DFT results

When TiNb2Mo2Co (I4/mmm) is calculated with SevenNet-0 (machine-learned potential), the mean atomic volume is 15.8 Å³ per atom.
When Hf$_{2}$NZr (Pnna) is calculated with DFT-r2SCAN, the mean atomic volume is 17.7 Å³ per atom.
When CoSc$_{3}$Zn$_{2}$ (P4/mmm) is calculated with SevenNet-0 (machine-learned potential), the mean atomic volume is 17.5 Å³ per atom.
We ran MACE-MPA-0 (machine-learned potential) on ScURe4 (P63mc) and found that its mean atomic volume is 17.9 Å³ per atom.
When GaAlBAs3 (Pm) is calculated with DFT-HSE06, the mean atomic volume is 19.5 Å³ per atom.
When B$_{2}$NP (Pmn2$_{1}$) is calculated with r²SCAN+D3(BJ)-ATM, the mean atomic volume is 8.6 Å³ per atom.
We ran SOGGA on As$_{4}$HgZn (F222) and found that its mean atomic volume is 22.5 Å³ per atom.
When AgK$_{2}$Rb$_{3}$Sb$_{2}$ (R$\bar{3}$m) is calculated with MACE-MPA-0 (machine-learned potential), the mean atomic volume is 39.9 Å³ per atom.
We ran MACE-MPA-0 (machine-learned potential) on CaPb2SnTe3S (Pm) and found that its mean atomic volume is 32.8 Å³ per atom.
We ran PET-OMat-S (machine-learned potential) on AlLa$_{5}$Zn$_{4}$ (P4/mmm) and found that its mean atomic volume is 26.8 Å³ per atom.
When Zr3MoRu2Si3 (Amm2) is calculated with DFT-r2SCAN, the mean atomic volume is 16.1 Å³ per atom.
We ran optPBE-vdW on Co$_{2}$GaOs$_{2}$ (Cm) and found that its mean atomic volume is 12.9 Å³ per atom.
We ran DFT-r2SCAN on Sr2Au2Ge3 (Cmcm) and found that its mean atomic volume is 23.0 Å³ per atom.
When CoGa$_{2}$ (Fm$\bar{3}$m) is calculated with DFT-r2SCAN, the mean atomic volume is 14.6 Å³ per atom.
We ran DFT-HSE06 on silver gallium sulfide (Fdd2) and found that its mean atomic volume is 21.7 Å³ per atom. When AgGaS2 (I-42d) is measured, the volume is 21.30 Å³/atom (diffraction).
When HgPbS$_{2}$ (P3m1) is calculated with DFT-HSE06, the mean atomic volume is 26.9 Å³ per atom.
We ran PET-OMat-S (machine-learned potential) on Ca$_{5}$LaN$_{4}$ (C2/m) and found that its mean atomic volume is 20.8 Å³ per atom.
When BaMgO2 (P4/nmm) is calculated with rigid-ion Morse (force field), the mean atomic volume is 15.2 Å³ per atom.
We ran DFT-PBEsol on HfN$_{3}$NbTi (P3m1) and found that its mean atomic volume is 10.4 Å³ per atom.
We ran PET-OMAD-S (machine-learned potential) on Mg$_{6}$S$_{5}$Te (C222) and found that its mean atomic volume is 24.1 Å³ per atom.
We ran SevenNet-0 (machine-learned potential) on Fe$_{6}$Ga$_{4}$Ge$_{5}$Si$_{3}$ (Amm2) and found that its mean atomic volume is 13.5 Å³ per atom.
We ran PET-MAD-S 1.6+D3(BJ) (machine-learned potential) on As$_{3}$Cd$_{2}$PSi$_{2}$ (C2) and found that its mean atomic volume is 22.8 Å³ per atom.
When Au$_{2}$CoCuIn$_{2}$ (C2/m) is calculated with PET-OMat-S (machine-learned potential), the mean atomic volume is 19.3 Å³ per atom.
We ran DFT-r2SCAN on Cu$_{3}$Ir (R$\bar{3}$m) and found that its mean atomic volume is 12.4 Å³ per atom.
When Nb5WPtAl (Pmm2) is calculated with DFT-r2SCAN, the mean atomic volume is 17.0 Å³ per atom.
We ran DFT-r2SCAN on AgPt$_{5}$ (Cmmm) and found that its mean atomic volume is 15.5 Å³ per atom.
We ran DFT-HSE06 on PdPtSi$_{2}$ (Pmn2$_{1}$) and found that its mean atomic volume is 14.8 Å³ per atom.
When cobalt diselenide (C2/m) is calculated with DFT-PBEsol, the mean atomic volume is 16.5 Å³ per atom. In the lab, CoSe2 (Pa-3) shows a volume of 16.76 Å³/atom (diffraction).
When BaTiF6 (R-3m) is calculated with PET-MAD-S 1.6 (machine-learned potential), the mean atomic volume is 14.3 Å³ per atom.
We ran DFT-PBEsol on Ga$_{5}$Hf$_{2}$ (P4/mbm) and found that its mean atomic volume is 18.0 Å³ per atom.
We ran MACE-MPA-0 (machine-learned potential) on GaIn$_{2}$Mg (F222) and found that its mean atomic volume is 23.3 Å³ per atom.
We ran DFT (LDA) on Bi$_{2}$Se$_{2}$Te (Cm) and found that its mean atomic volume is 29.8 Å³ per atom. When Bi2Se2Te (R-3m) is measured, the volume is 29.43 Å³/atom (diffraction).